First-principles data

With r2SCAN+rVV10, we obtain for Rb$_{2}$HgSe$_{2}$ [Pbam, No. 55] an energy of formation of -1.0 eV/atom.

Calculations on Li$_{5}$Hg$_{2}$Bi$_{5}$ [P4mm, No. 99] with r2SCAN+rVV10 yield a width of the hyperbolic range of photon energy of 0.00 eV, a chroma C* of 4, a lightness L* of 92, a redness a* of 1, a yellowness b* of 3 and a least plasma energy over polarisations of 3.25 eV.

Calculations on PbFCl-type zirconium oxysulfide with G0W0@r2SCAN (with r2SCAN's spin-orbit coupling added) yield a theoretical least direct gap by G0W0 with spin-orbit coupling of 1.81 eV and a theoretical excess of the least direct gap over the band gap by G0W0 with spin-orbit coupling of 0.00 eV.

When K2Ca(CO3)2 (R-3m) is measured, the volume is 13.76 Å³/atom (diffraction). Calculations on buetschliite (K$_{2}$Ca(CO$_{3}$)$_{2}$) with DFT-r2SCAN yield a volume of 14 Å³/atom.

Calculations on vysotskite (palladium sulfide) [P4$_{2}$/m, No. 84] with DFT-r2SCAN yield a net moment of 0.0 μB/atom.

Calculations on SrMgPd [P4/nmm, No. 129] with DFT-PBEsol yield a net moment of 0.0 μB/atom.

Calculations on LiNbO3-type magnesium titanate (temperature: 300) with DFT-r2SCAN yield a share of the heat-carrying phonons' scattering that is by four-phonon collisions at 300 K by the Boltzmann equation in r2SCAN of 4 % and a free path beyond which half of the heat is carried at 300 K by the Boltzmann equation in r2SCAN of 30.9 nm.

Calculations on AsPTe2I2 [P3m1] with DFT-r2SCAN yield a density-of-states mass of the electrons of 1.86 mₑ, an electron mass in the lightest direction of 0.52 mₑ, an electron mass in the heaviest direction of 0.84 mₑ, an electrons' distance to the next band at their edge of 0.36 eV, a density-of-states mass of the holes of 2.80 mₑ and a hole mass in the lightest direction of 0.47 mₑ.

Calculations on K$_{3}$MoO$_{3}$F$_{3}$ [R3, No. 146] with r2SCAN, of the electrons alone yield a refractive index of 1.546 and a birefringence of 0.070.

Calculations on ErMgZn$_{2}$ [Fm-3m, No. 225] with DFT-r2SCAN (remark: 4f levels left out) yield a theoretical band gap of 0.0 eV.

With DFT-HSE06, we obtain for TlAgTiTe3 [P21/m] a theoretical least direct gap of 0.67 eV.

With DD-RSH-CAM with spin-orbit coupling, we obtain for CsCaICl2 [Cmcm] a theoretical band gap of 6.3 eV.